DFT results

Formula; Symmetry; System; Functional; Remark; Result; experiment
NbAu2; P6/mmm; -1.5% biaxial strain in the (11-20) plane; GGA-PBEsol; -; volume per atom 17 Å3/atom; unstrained NbAu2 (P6/mmm): volume = 16.89 Å³/atom (diffraction)
SeS; P1; -; HSE06+D3; -; theoretical bandgap energy 2.7 eV; -
La2Zn2Cu; C2/m; -; PET-OMat-S (machine-learned potential); -; compression modulus 50 GPa; -
AsP2Sr; #2; -; B1WC; -; theoretical bandgap energy 1.2 eV; -
B2Ga2N5Y; #160; -; r²SCAN; -; "orientationally averaged effective hole mass (harmonic average) 0.580 mₑ; median energy of optical excitations 7.580 eV"; -
RuNi5Cu2; P-6m2; at 10 GPa; r²SCAN; -; "DOS within ~0.2 eV of EF 1.218 states/eV per atom; spin polarization near EF -65.44 %; largest on-site spin moment 0.769 Bohr magnetons"; -
B4Cr2InNb; #47; -; PET-OMat-S (machine-learned potential); without LO-TO splitting; top zone-centre optical mode 822 cm-1; -
BiInO3; Pna21; +2.25% biaxial strain in the (100) plane; HSE06; -; theoretical bandgap energy 4.2 eV; -
Na5InF8; R-3m; started as R-3m; sX-LDA; -; "theoretical Eg^dir 6.740 eV; median energy of optical excitations 16.00 eV"; -
Hf3O8Ti; #166; at p = 16 GPa; GGA-PBEsol; -; electron effective mass 1.97 mₑ; -
Fe6Ge4Si2Ti; #191; ε_[1-100] = +3%, uniaxial; GGA-PBEsol; doubtful; "DOS within ~0.4 eV of EF 0.964 states/eV per atom; largest on-site spin moment 1.427 Bohr magnetons; strain energy per atom 8.982 meV atom⁻¹; applied uniaxial stress (σ > 0 for tension) 7.202 GPa"; -
AlAuTi2; #139; -; SCAN+rVV10; -; formation enthalpy -0.6 eV per atom; -
Ag2S2SnTe2Zn; #40; -; GGA-PBEsol; -; formation enthalpy -0.2 eV per atom; -
CoFeGaV; #216; ε_[001] = -1.6%, uniaxial; SevenNet-l3i5 (machine-learned potential); -; "strain energy per atom 0.446 meV atom⁻¹; applied uniaxial stress (σ > 0 for tension) -0.781 GPa"; -
cesium hexafluoroscandate; #225; at the lattice parameters of Cs3TbF6; HSE06+SOC; -; theoretical Eg^dir 7.956 eV; -
Al3Co3Si; #166; -; PET-OMat-S (machine-learned potential); -; compression modulus 160 GPa; -
HfNi2Si2; #139; ε_[110] = +0.5%, uniaxial; GGA-PBEsol; -; "DOS within ~0.2 eV of EF 0.517 states/eV per atom; strain energy per atom 0.170 meV atom⁻¹; applied uniaxial stress (σ > 0 for tension) 0.967 GPa"; -
Zr2Co3Ni; R-3m; +1.5% biaxial strain in the (10-10) plane; r²SCAN+SOC; -; DOS within ~0.2 eV of EF 1.268 states/eV per atom; -
copper gallium sulfide; #216; -; SevenNet-0 (machine-learned potential); -; volume per atom 19 Å3/atom; CuGaS2 (I-42d): volume = 18.75 Å³/atom (diffraction)
silver cyanide; #183; -; r²SCAN+D3(BJ); doubtful: it relaxed to a cell whose proportions differ from the given one's by over 8%; "lowest photon energy hν with α ≥ 10 μm⁻¹ 2.689 eV; optical reflectivity at a wavelength of 589 nm 16.44 %; n at 589 nm 2.364; optical constant k at λ = 589 nm 0.000; n at 193 nm 1.859; optical constant k at λ = 193 nm 0.668"; AgCN (R3m): refractive index = 1.685 (at 589 nm, least principal value)
Al3As4B2Sb; #44; -; r²SCAN; -; "ρ 4.316 g/cm^3; nearest-neighbor distance averaged over all atoms 2.303 Å; a-axis lattice constant 3.791 Å; b 3.814 Å; lattice parameter c 27.89 Å; mean distance between the boron site and the 4 closest atoms 2.238 Å"; -
C8H10P2; #14; -; rMS-RPBEl; -; theoretical bandgap energy 3.8 eV; -
La2NiAgGe4; Amm2; -; GGA-PBEsol; -; DOS within ~0.2 eV of EF 0.363 states/eV per atom; -
CrTe4V2; #12; -; r²SCAN; -; net magnetic moment μ 0.3 μB per atom; -
In2GaTe2S; P4mm; at 4 GPa; vdW-DF-C09; -; DOS within ~0.2 eV of EF 0.444 states/eV per atom; -
Mg2CdZnS4; P3m1; -1.2% biaxial strain in the (0001) plane; LAK; -; theoretical Eg^dir 2.808 eV; -
Br2FHSr2; #115; -; r²SCANh; -; theoretical bandgap energy 5.3 eV; -
Fe2MnPdPt2; #99; at the lattice parameters of MnFe2PdNi2; GGA-PBEsol; -; net magnetic moment μ 1.4 μB per atom; -
AgCu5Ru2; #156; +3% [0001] uniaxial strain, lateral dimensions fixed; MS-B86bl; -; "DOS within ~0.2 eV of EF 0.763 states/eV per atom; strain energy per atom 6.795 meV atom⁻¹; applied uniaxial stress (σ > 0 for tension) 7.563 GPa"; -
RhPdAs; P4/nmm; -; HSE06; -; volume per atom 15 Å3/atom; -
Al2CoGa; #63; ε_biax = -3% in the (010) plane; PBEsol+DMFT; -; "maximum long-time d-shell magnetic moment in the paramagnetic phase 0.121 Bohr magnetons; largest instantaneous d-electron local moment 1.311 Bohr magnetons; quasiparticle mass enhancement 1/Z 1.233"; -
Ni3Pt5Si4; #5; -; PET-OMat-S (machine-learned potential); -; lowest zone-center optical phonon frequency (negative if imaginary) 84.30 cm-1; -